Calculated properties

| Compound | Space group | Method | Remark | Result | experiment |
|---|---|---|---|---|---|
| barium cobalt platinum nitride Ba2CoPtN | P4/mmm | r²SCAN | - | EFG tensor eigenvalue V_zz for Ba 21.5 ×10²¹ V/m²; EFG asymmetry (Ba) 0.98; Ba NQCC (absolute value) 123 MHz; max. NQR freq. (Ba) 70.4 MHz; EFG tensor eigenvalue V_zz for Co -2.04 ×10²¹ V/m²; EFG asymmetry (Co) 0.00 | - |
| thallium chromium bromide Tl3CrBr6 | P2_1/c | r2SCAN+U+rVV10 | - | mean atoms-in-molecules (AIM) charge on Tl 0.70 e; mean atoms-in-molecules (AIM) charge on Cr 1.50 e; mean atoms-in-molecules (AIM) charge on Br -0.60 e | - |
| Rb2CrCl5·H2O | Pnma | r2SCAN+U shifted to the HSE06 gap | - | static index of refraction (electronic only) 1.69; electronic part of the relative permittivity (ε_el) 2.86; real part of the complex refractive index at 589 nm 1.72; birefringence in the long-wavelength limit 0.049; birefringence Δn at 589 nm 0.055; Abbe number 31 | - |
| barium rhodium silicide BaRh2Si9 | C2/c | r²SCAN | - | Ba 5p orbital occupancy per atom 5.9; occupied Ba 5p band center relative to the valence band maximum -13.88 eV; Rh 4d orbital occupancy per atom 8.4; occupied Rh 4d band center relative to the valence band maximum -3.53 eV; Si 3p orbital occupancy per atom 2.8; occupied Si 3p band center relative to the valence band maximum -4.06 eV | - |
| scandium nickel aluminum silicide Sc3NiAl3Si2 | P-62m | r²SCAN | metallic, and in good metals electrons carry most of the heat | electronic contribution to the thermal conductivity at 300 K (Wiedemann–Franz law) 25 W/mK; bulk-to-shear modulus ratio 1.33; longitudinal elastic wave velocity (v_l) 7.83 km s⁻¹; transverse acoustic velocity 4.80 km s⁻¹; mean sound velocity v_m 5.30 km s⁻¹; Debye temperature T_D 620 K; theoretical minimum κ_L 1.5 W/mK | - |
| NiPd3Cu12 intermetallic | P4/mmm | r²SCAN | - | avg. Bader vol. (Ni) 11.6 Å3; avg. Bader vol. (Pd) 15.5 Å3; avg. Bader vol. (Cu) 11.3 Å3 | - |
| C16H30N2O4 | C2 | r2SCAN+rVV10 | - | d_NN(H–N) 1.01 Å; d_NN(C–H) 1.09 Å; d_NN(C–O) 1.23 Å | - |
| plutonium silicide PuSi2 | I4_1/amd | r²SCAN | - | volume 18.9 Å3/atom | volume = 17.99 Å³/atom (diffraction) |